tetragonal CsAuBr3 perovskite [I4/mmm] by r2SCAN -> mass density 5.414 g cm⁻³, mean nearest-neighbor separation 2.762 angstrom, lattice constant a 7.802 angstrom, unit-cell parameter c 11.48 angstrom, d_avg (Br site to first-shell neighbours) 2.474 angstrom [observed: a = 7.759, c = 11.308 Å (tetragonal distorted perovskite, powder X-ray diffraction)]
HgZnSTe [P3m1] by PBEsol -> atomic volume 26.5 Å³ per atom
Fe3TeO6 [R3], -0.75% strain applied along the [0001] axis by PBE -> net magnetic moment μ 0.42 Bohr magnetons per atom
K2Sn2AsSb [P3m1] by PW91 (remark: doubtful: the gap is so narrow that the bands may be inverted) -> harmonic average of the effective mass of holes over crystal directions 0.333 m_0
ZrTa2IrSi4 [Pm] by PBEsol -> atomic volume 15.3 Å³ per atom
MnS (manganese monosulfide) [R-3m] by vdW-DF-cx -> net magnetic moment μ 0.00 Bohr magnetons per atom
Ir2Se3 [Pbcn], -1.5% biaxial strain in the (001) plane by SevenNet-0 (machine-learned potential) -> energy relative to the unstrained structure 4.142 meV/atom, mean in-plane stress σ_∥ (positive = tensile) -2.391 GPa
SnGe2C [P3m1] by rev-vdW-DF2 -> atomic volume 19.4 Å³ per atom
La2RuInO6 [I4/m] by MACE-MPA-0 (machine-learned potential) -> atomic volume 13.4 Å³ per atom
Pt2InAs [Pmn21] by PBEsol -> density of states N(E) averaged over approximately E_F ± 0.2 eV 0.286 states/eV per atom
PdPtSi [P-62m] by PET-OMat-S (machine-learned potential) -> formation energy -0.72 eV atom⁻¹
CsCl-type ruthenium monoaluminide, P = 12 GPa by r2SCAN -> lattice constant a 2.934 angstrom, mass density 8.416 g cm⁻³, mean nearest-neighbor separation 2.541 angstrom, minimum first-shell coordination distance d_min of Al 2.541 angstrom, longest Al bond length in the first coordination shell 2.541 angstrom, ΔV/V_0 -4.727 % [observed: RuAl (Pm-3m) at ambient pressure: a = 2.992 Å (quoted from Fleischer et al.); RuAl (B2, Pm-3m) at ambient pressure: density 7.95 g/cm³]
Na2TeO3 (sodium tellurate(IV)) [Pma2], +1.5% strain applied along the [100] axis by RPBE -> conduction-band effective mass 0.99 m_0
VTaC2 [I41/amd], +2% uniaxial strain along [100] by PBEsol -> density of states N(E) averaged over approximately E_F ± 0.2 eV 0.510 states/eV per atom, energy relative to the unstrained structure 7.957 meV/atom, σ (uniaxial, tension positive) 12.25 GPa
BaSrHf2O6 [Fm-3m] by PBEsol -> energy per atom referenced to the P4/mmm-ordered phase with 33% unlike pairs 3.790 meV/atom
W3MoCrN5 [P3m1], -1% strain applied along the [0001] axis by PBEsol (remark: doubtful) -> maximum spin magnetic moment on a single atom 0.649 μ_B